First-principles data

MnLaH9 (P-6m2) was studied in DFT-PBEsol, where its density equals 4.35 g/cm³ and its states at Fermi level equals 0.15 per eV per atom.
SnZn2Au3 (P-3m1) was studied in DFT-r2SCAN, where its volume equals 18.6 Å³ per atom.
Within DFT-r2SCAN, SnMgSc (I4/mmm) is found to have a resistivity at 300 K of 22.2 μΩ cm.
trigonal magnesium arsenide was studied in DD-r²SCANH with spin-orbit coupling, where its excess of the least direct gap over the band gap by DD-r2SCANH equals 0.27 eV.
Within r²SCAN+rVV10, Hf2Se (P63/mmc) is found to have a width of the hyperbolic range of photon energy of 0.00 eV, a chroma C* of 2, a lightness L* of 73, a redness a* of -1, a yellowness b* of 1 and a least plasma energy over polarisations of 1.55 eV.
Mg2Li5N3 (R3m) was studied in DFT-HSE06, where its calculated least direct gap equals 2.09 eV.
Within BEEF-vdW, TcNb3Cs2O12 (R3m) is found to have an energy of formation of -2.30 eV per atom.
Within PBEsol, Reuss's bound at 300 K, PdLaGe2 (Cmcm) is found to have a Reuss bulk modulus at 300 K by PBEsol of 95 GPa.
Within DFT-r2SCAN, SnZrPt2 (P63/mmc) is found to have a net moment of 0.00 μB per atom.
TiCuSb (Cmcm) was studied in r²SCAN+rVV10, where its net moment equals 0.00 μB per atom.
Within DFT-r2SCAN, CsCuMgS2 (I-4m2) is found to have a static permittivity of 8.9.
Within DFT-r2SCAN, Pb2SrP2 (R-3m) is found to have a calculated least direct gap of 0.28 eV.
Within DFT-PBE, AlY2Si2 (Immm) is found to have a density of 4.24 g/cm³, an energy above competing phases of -14 meV/atom, a cohesive energy of 4.93 eV/atom and a states at Fermi level of 0.53 per eV per atom.
Cu8Li15Si8 (R-3m) was studied in r²SCAN, for the best-conducting or the mean polarisation, where its energy of the lowest plasmon for the best-conducting or the mean polarisation equals 2.24 eV.
MgTb2BaO5 (Immm) was studied in r²SCAN, quasi-harmonic to first order, where its mean linear thermal expansion at 300 K by r2SCAN equals 12.2 10⁻⁶/K, its mean linear thermal expansion from 300 to 1000 K by r2SCAN equals 13.4 10⁻⁶/K, its mean Grüneisen parameter at 300 K by r2SCAN equals 2.01 and its thermal pressure coefficient at 300 K by r2SCAN equals 4.93 MPa/K.
Nb2TaTe4 (P21/m) was studied in r²SCAN+rVV10, where its energy of formation equals -0.49 eV per atom.
Within r²SCAN+rVV10, Mg5NaAs (P4/nmm) is found to have a volume of 22.6 Å³ per atom.
Nb3TaO10 (P1) was studied in DFT-HSE06, where its calculated band gap equals 4.19 eV.
Within HSE06+D3, Cd2IBr3 (Pmn21) is found to have a calculated least direct gap of 2.72 eV, a density of 5.49 g/cm³ and an energy above competing phases of 35 meV/atom.
AlMnRh2 (Fm-3m) was studied in DFT-r2SCAN, where its density equals 8.79 g/cm³, its energy above competing phases equals -13 meV/atom, its cohesive energy equals 5.27 eV/atom and its states at Fermi level equals 0.47 per eV per atom.
Within DFT-r2SCAN, Ru2Y2I (R-3m) is found to have an energy of formation of -0.66 eV per atom.
Within r²SCAN+D4, Lu2OSI2 (P21/m) is found to have a static permittivity of 9.0.
Within r²SCAN+rVV10, ScHgCsSe3 (P21/m) (remark: without LO-TO splitting) is found to have a top optical phonon of 259 cm⁻¹.
SnHgTl2S4 (I-42m) was studied in r²SCAN+rVV10, where its mean electron mass equals 0.58 electron masses.
TlAlO2 (R32) was studied in DFT-r2SCAN, where its Fröhlich coupling α of the electrons equals 2.98, its binding of the electrons' large polaron equals 110.2 meV, its Fröhlich coupling α of the holes equals 4.26, its binding of the holes' large polaron equals 159.7 meV, its electronic permittivity behind the polarons equals 4.91 and its static permittivity behind the polarons equals 27.5.
Within DFT-r2SCAN, BaNiS2 (P4/nmm) is found to have a density of 4.82 g/cm³, an energy above competing phases of 22 meV/atom, a cohesive energy of 4.58 eV/atom and a states at Fermi level of 0.30 per eV per atom. As measured, it has a density of 4.94 g/cm³ (tetragonal, single crystal, directly measured density).
Na3BP2 (R-3c) was studied in r²SCAN+rVV10, where its density equals 1.77 g/cm³, its energy above competing phases equals 22 meV/atom and its cohesive energy equals 3.25 eV/atom. In the lab, Na3BP2 (monoclinic, P21/c) shows a density of 1.696 g/cm³ (single crystal, X-ray density).
Within r²SCAN+rVV10, RbK2P (Fm-3m) is found to have a density of 2.61 g/cm³, an energy above competing phases of -2 meV/atom and a cohesive energy of 1.90 eV/atom.
NbFeP (Pnma) was studied in DFT-r2SCAN, where its density equals 7.91 g/cm³, its cohesive energy equals 5.61 eV/atom and its states at Fermi level equals 0.257 per eV per atom.
Within PBEsol, at 300 K with vibrations, Yb2Sn (P63/mmc) is found to have a volume at 300 K with vibrations by PBEsol of 27.33 Å³ per atom. As measured, it has a volume of 29.41 Å³/atom (diffraction).
In2TiO5 (indium titanate) (Pnma) was studied in DFT-r2SCAN, where its static permittivity equals 22.9.
Within DFT-r2SCAN, GaBP2 (R3m) is found to have a calculated Kane energy of the transition across the least direct gap of 0.22 eV.